{"formula": "monoclinic ZrMgNa2Se4", "sg": "#10", "xc": "DFT (PBEsol)", "lowest optical phonon at the zone centre (negative if imaginary) [cm⁻¹]": 48.50}
{"formula": "orthorhombic AgNi5", "sg": "#65", "case": "cell parameters taken from Ni5In", "xc": "DFT (PBEsol)", "net magnetic moment [μB per atom]": 0.5}
{"formula": "orthorhombic AgTi", "sg": "#51", "experiment": "AgTi (P4/mmm): volume 17.17 Å³/atom (diffraction)", "xc": "DFT (PBEsol)", "volume [Å³ per atom]": 16}
{"formula": "tetragonal MoTi2In", "sg": "#123", "xc": "hybrid DFT (HSE06)", "remark": "doubtful: it includes the strain energy of another functional's geometry", "formation energy [eV per atom]": -0.3}
{"formula": "LaCu2Ag3", "sg": "P6/mmm", "case": "on the lattice of LaPt2Ag3", "xc": "BLYP", "density of states within about 0.2 eV of the Fermi level [states/eV per atom]": 0.576}
{"formula": "tetragonal Ru2BaGeP", "sg": "#107", "xc": "DFT (r2SCAN)", "volume [Å³ per atom]": 21}
{"formula": "tetragonal InNi6W", "sg": "#123", "xc": "PET-OMat-S (machine-learned potential)", "shear modulus (Hill average) [GPa]": 76.90, "Young's modulus (Hill average) [GPa]": 202.8, "elastic constant C11 [GPa]": 264.1, "elastic constant C12 [GPa]": 151.7, "elastic constant C13 [GPa]": 148.5, "elastic constant C33 [GPa]": 250.2}
{"formula": "tetragonal RuMoBaAs2", "sg": "#119", "xc": "DFT (r2SCAN)", "calculated band gap [eV]": 0.0}
{"formula": "tetragonal Sn2Pt", "sg": "#140", "xc": "r2SCAN+rVV10", "density of states within about 0.2 eV of the Fermi level [states/eV per atom]": 0.454}
{"formula": "tetragonal ZnSr2Te2F2", "sg": "#115", "xc": "DFT (r2SCAN)", "volume [Å³ per atom]": 24}
{"formula": "Cs2Sb2SSe3", "sg": "P1", "xc": "PET-OMAD-S (machine-learned potential)", "bulk modulus [GPa]": 13}
{"formula": "monoclinic Pd2ScMg2", "sg": "#12", "xc": "WC", "volume [Å³ per atom]": 17}
{"formula": "cubic BiRh4Zr4Sb3", "sg": "#215", "xc": "DFT (PBEsol)", "hole mass (harmonic mean over directions) [m_e]": 0.423, "shear modulus (Hill average) [GPa]": 65.69, "Young's modulus (Hill average) [GPa]": 171.7, "highest zone-centre vibration of the computed cell [cm⁻¹]": 223.8, "energy of mixing from ZrRhSb and ZrRhBi in the F-43m structure [meV/atom]": 1.668, "Poisson's ratio (Hill average)": 0.307}
{"formula": "MgCdSi2P4", "sg": "I-4", "xc": "TASK", "mean electron effective mass [electron masses]": 0.38}
{"formula": "rhombohedral Bi2ScNaO6", "sg": "#146", "case": "-1.5% isotropic strain within the (0001) plane", "xc": "DFT (PBEsol)", "energy relative to the unstrained cell [meV/atom]": 4.234, "mean in-plane stress, positive in tension [GPa]": -3.240}
{"formula": "HfTi3Sn2C6", "sg": "P3m1", "xc": "DFT (r2SCAN)", "remark": "doubtful", "lattice thermal conductivity along the c axis at 300 K [W/(m K)]": 17.92}